fluorite-type BaBr2
functional: r²SCAN
conduction-band density of states effective mass: 0.95 m_e
DOS effective mass md* for holes: 3.76 m_e
minimum interband spacing to the next-higher band over near-edge electron states: 0.30 eV
electron effective mass in the lightest direction: 0.65 m_e
electron effective mass in the heaviest direction: 0.65 m_e
absolute CBM offset between spin channels: 0.00 eV

PtLi3Ge2 (space group #164)
functional: r²SCAN
heat of formation: -0.51 eV/atom

MoWS4 (space group #166)
functional: r2SCAN+rVV10
calculated electronic band gap: 0.95 eV
lab value: MoWS4 (alloy, P63/mmc): band gap = 1.4 eV (photoluminescence at ambient conditions)

Y2Si2O7 (space group #227)
functional: DD-r2SCANH with spin-orbit coupling
DD-r²SCANH direct–fundamental gap difference Eg,dir − Eg: 0.12 eV

Pd12P2H5 (space group #99)
functional: r²SCAN
B0: 170 GPa

AgBiOS (space group P4/nmm)
functional: r2SCAN+rVV10
average volume per atom: 17.6 Å³ per atom

In6SnO14H7 (space group #1), compare: mixture
functional: LDA
volume V calculated within the local density approximation (LDA): 9.75 Å³ per atom
E_form calculated within the LDA: -1.679 eV/atom

Cu2Cs2GeSe4 (space group #72), temperature: 300
functional: Boltzmann equation in r2SCAN
mean relative phonon linewidth at 300 K (r2SCAN): 15.7 %

VSiF8 (space group #53)
functional: r2SCAN+U+rVV10
average volume per atom: 11.4 Å³ per atom

BiNaO2 (space group #15)
functional: r²SCAN
mass per unit volume: 7.06 g/cm³
signed distance to the hull of all other phases (positive above): -19 meV atom⁻¹
atomization energy per atom: 3.74 eV/atom

LuAlO3 (space group P63/mmc)
functional: r²SCAN
calculated smallest direct band-gap energy Eg,dir: 4.57 eV

MoSeS (space group P63mc), carriers: holes
functional: a thermal average over PBEsol's bands (fitted to HSE06's, with spin-orbit coupling)
conductivity effective mass of holes from the HSE06 band structure: 0.696 m_e

V2O5 (space group C2/m), temperature: 300
functional: Boltzmann equation in PET-MAD, on a structure that the potential relaxed and DFT didn't
average κL at 300 K (MLIP, BTE): 3.73 W/(m·K)
MLIP-BTE lattice thermal conductivity κL in the best-conducting direction at 300 K: 6.60 W/(m·K)
smallest eigenvalue of κ_lat (ML potential, phonon BTE, T = 300 K): 1.54 W/(m·K)
anisotropy factor κ_lat(max)/κ_lat(min) at T = 300 K from the BTE with MLIP force constants: 4.29
average isotopically pure lattice thermal conductivity at 300 K (BTE, machine-learning potential): 3.74 W/(m·K)
mean relative phonon linewidth at 300 K (BTE, machine-learning potential): 3.00 %
lab value: V2O5 (Pmmn): thermal conductivity = 4.4 W/(m K) (298 K)

Pb(CN)I (space group P3m1)
functional: HSE06 with spin-orbit coupling
Rashba character of the spin texture around the valence band maximum in HSE06: 100 %

Au3TaTe4 (space group P-43m), temperature: 300
functional: derived from AMSET without the carriers' screening of phonons (r2SCAN's bands fitted to HSE06's, with spin-orbit coupling), and from the phonons' Boltzmann equation (r2SCAN+rVV10)
maximum n-type thermoelectric figure of merit at 600 K (κL scaled from 300 K): 1.34

LiNaK2Si4 (space group #14), temperature: 300, mass of: Na, mass: 39.1
functional: Boltzmann equation in PET-MAD, on a structure that the potential relaxed and DFT didn't, with Na's mass set to 39.1
proportion of lattice thermal conductivity due to intermode tunnelling at 300 K (Boltzmann transport, ML interatomic potential, modified mass for one element): 30.00 %
MLP-BTE ratio of four-phonon to total scattering for heat-conducting modes at T = 300 K, with the mass of one atomic species altered: 10.0 %
phonon mean free path at 50% cumulative lattice thermal conductivity at 300 K (BTE, machine-learning potential, one element's mass changed): 9.8 nm
lattice thermal conductivity along the a axis at 300 K from the Boltzmann transport equation using a machine learning interatomic potential, with the mass of one element altered: 0.63 W/(m·K)
BTE-calculated LTC along the b axis at 300 K using a machine-learned force field with one element assigned a different mass: 0.75 W/(m·K)
MLIP-based κph parallel to c at 300 K from the Peierls–Boltzmann equation, with one element assigned a different atomic mass: 0.79 W/(m·K)

Sb2Te3 (space group #62), temperature: 600, bands: hse06, carriers: electrons, doping: 19
functional: AMSET without the carriers' screening of phonons (r2SCAN's bands fitted to HSE06's, with spin-orbit coupling)
inverse electron lifetime due to polar phonons in the impurity-free crystal at 600 K: 103.4 per ps
AMSET-predicted Seebeck coefficient α at 600 K for 10¹⁹ cm⁻³ electron doping: -385 uV/K

TcCrYCaO6 (space group #4)
functional: r2SCAN+U
modulus of elasticity in shear: 96 GPa
E-modulus: 247 GPa

Ba4SrO5 (space group Cmcm)
functional: HSE06
heat of formation: -2.58 eV/atom

Ni3CoH8 (space group #221)
functional: r²SCAN
mass per unit volume: 6.26 g/cm³
signed distance to the hull of all other phases (positive above): 80 meV atom⁻¹
atomization energy per atom: 3.04 eV/atom
density of states at the Fermi level: 0.16 per eV per atom

Cd4Nb (space group #139)
functional: r²SCAN
average volume per atom: 20.0 Å³ per atom

ZrLiSe2 (space group #164)
functional: r²SCAN
B0: 56 GPa

Cu3GeO4 (space group #10)
functional: r2SCANh
heat of formation: -1.08 eV/atom

zinc-blende SnGe
functional: r²SCAN
average volume per atom: 28.8 Å³ per atom